DFT results

At the HSE06 level, indium arsenate (Cmmm) (remark: doubtful: it includes the strain energy of another functional's geometry) shows a formation energy from the elements of -1.34 eV/atom. In experiments on InAsO4 (phase not stated), the formation enthalpy is -233.8 kcal/mol (298 K).
According to r²SCAN+rVV10, InNi$_4$Y (F-43m) has a volume of 14.1 Å³ per atom.
At the r2SCAN level, AgAlSeS (P3m1) shows a formation energy from the elements of -0.73 eV/atom.
According to PBEsol, ordered Hf$_{0.5}$Zr$_{0.5}$V$_5$ (C2/m) ((001)-plane biaxial strain: +1.6%) has a volume of 14.5 Å³ per atom.
According to PBEsol, Al$_3$Co$_4$La (R-3m) (in the unit cell of LaPt$_4$Al$_3$) (remark: without LO-TO splitting) has a highest Γ-point phonon frequency of 383 cm-1.
According to r2SCAN, TiHfSi$_2$O$_8$ (I-4m2) has an average lattice thermal conductivity at 300 K of 10.66 W/mK, a lattice contribution to the thermal conductivity normal to the c axis at 300 K of 11.02 W/mK, a κ$_L$,c(300 K) of 9.937 W/mK and an isotopically pure lattice thermal conductivity κ$_{pure}$ at 300 K, averaged over x, y and z of 10.72 W/mK.
At the r2SCAN level, HfMgAl2 (P4/mmm) (on the lattice of HfZnAl2) shows a phonon contribution to the basal-plane electrical resistivity at 300 K of 5.633 uOhm cm, a c-axis ρ$_e$-ph at 300 K of 5.349 uOhm cm, an EPC constant λ of 0.145 and an electronic mean free path at T = 300 K of 28.38 nm.
According to TM, Zn$_3$Rh$_2$PtZr$_3$ (P-62m) has a volume of 16.7 Å³ per atom.
According to LDA, Ni$_3$Ru$_3$MoTi (P4mm) has a formation energy from the elements of -0.20 eV/atom.
At the r2SCAN level, brownmillerite-type In$_2$Sr$_2$O$_5$ (+1.6% uniaxial strain parallel to [100]) shows a unit cell dimension a of 16.11 angstrom, a b of 6.030 angstrom, a cell length c of 5.811 angstrom, a mass density of 5.704 g/cm³, an average nearest-neighbour interatomic distance of 2.166 angstrom and a smallest first-neighbour distance of oxygen of 2.033 angstrom. In the lab, In2Sr2O5 (Ima2) shows a = 15.84, b = 6.049, c = 5.81 Å (diffraction, on the paper's own axes).
According to HSE06, Ga$_3$IrLa (I4mm) has a softest optical mode frequency at q = 0 (negative if unstable) of 60.13 cm-1.
At the rev-vdW-DF2 level, LiK$_2$CsCl$_4$ (Cmmm) (remark: doubtful: the cell and its end members may not have kept one structure) shows a mixing enthalpy with respect to Cmmm CsK$_3$Cl$_4$ and Cmmm CsLi$_3$Cl$_4$ of -9.489 meV atom⁻¹.
According to HSE06, NbMoN (P4/nmm) (+1% biaxial strain in the (001) plane) has a softest optical mode frequency at q = 0 (negative if unstable) of 142.0 cm-1.
According to OFR2, ordered SrSe$_{0.25}$S$_{0.75}$ (Pm-3m) has a hole effective mass (harmonic mean over directions) of 0.513 mₑ and a mixing enthalpy with respect to Fm-3m SrS and Fm-3m SrSe of 10.63 meV atom⁻¹.
According to PBEsol, LiKO (F-43m) (remark: without LO-TO splitting) has a highest Γ-point phonon frequency of 310 cm-1.
According to HSE06, Ag$_4$Rh (I4/m) (+2.4% uniaxial strain parallel to [001]) has an electronic density of states near the Fermi level (within about 0.2 eV) of 0.307 states/eV per atom, an energy difference ΔE with respect to the unstrained lattice of 1.976 meV atom⁻¹ and a σ$_{uniaxial}$ (tensile > 0) of 1.501 GPa.
At the HSE06 level, PrSeF (P4/nmm) shows a volume of 19.6 Å³ per atom.
According to PBEsol, PbZnF$_6$ (R-3) (+1% uniaxial strain parallel to [1-100]) has a softest optical mode frequency at q = 0 (negative if unstable) of 104.9 cm-1.
At the HSE06 level, Y$_3$Sc$_5$N$_8$ (R-3m) shows a volume of 12.5 Å³ per atom.
According to r2SCAN, GaLi$_3$P$_2$O$_8$ (C2/m) has a formation energy from the elements of -2.45 eV/atom.
According to HSE06, Zn$_2$MgO$_3$ (I-4m2) ((110)-plane biaxial strain: -1.5%) has a calculated min. direct gap of 3.161 eV. When Zn2MgO3 (alloy, P63mc) is measured, the band gap is 3.99 eV (film, optical transmission).
According to rev-vdW-DF2, In2AlGaS2Se2 (Pm) has a hole effective mass (harmonic mean over directions) of 0.259 mₑ.
At the HISS level, AlZnCu$_6$ (P-6m2) shows an electronic density of states near the Fermi level (within about 0.2 eV) of 0.234 states/eV per atom.
At the SevenNet-0 (machine-learned potential) level, HfZrMoPt (P4mm) shows a volume of 18.7 Å³ per atom.
According to r2SCAN, Pd6Cu2AgZn3 (P-1) has a volume of 14.3 Å³ per atom.
According to PBEsol, ZnSn$_2$PbSe$_2$S$_2$ (Cm) has a longitudinal wave speed c$_L$ in a polycrystal of 3.063 km s⁻¹, an aggregate shear-wave velocity V$_S$ of 1.616 km s⁻¹ and a θ$_D$^el of 182.5 K.
According to r2SCAN, ordered Mg$_{0.5}$Zn$_{0.5}$Se (R-3m) ((10-10)-plane biaxial strain: -1.2%) has an energy difference ΔE with respect to the unstrained lattice of 2.526 meV atom⁻¹ and an average in-plane stress (tensile positive) of -1.728 GPa.
According to PBEsol, silica (C2/m) has a formation energy from the elements of -2.74 eV/atom. Experiment gives SiO2 (alpha, P3121) a formation enthalpy of -910.94 kJ/mol (298 K).
At the PET-MAD-S 1.6 (machine-learned potential) level, 2H-silicon carbide (P6$_3$mc) (+1% uniaxial strain parallel to [11-20]) shows an energy difference ΔE with respect to the unstrained lattice of 1.348 meV atom⁻¹ and a σ$_{uniaxial}$ (tensile > 0) of 4.209 GPa.
At the PBEsol level, TmBi2O4Br (P4/mmm) (-0.75% biaxial strain in the (001) plane) shows a volume of 16.7 Å³ per atom. When unstrained TmBi2O4Br (P4/mmm) is measured, the volume is 16.95 Å³/atom (diffraction).
At the PBEsol0 level, Zn$_3$CdMgO$_5$ (Imm2) shows a calculated min. direct gap of 2.835 eV.
At the r2SCAN level, MoLuO$_4$Br (P-1) (-1.6% uniaxial strain parallel to [001]) shows a softest optical mode frequency at q = 0 (negative if unstable) of 44.80 cm-1.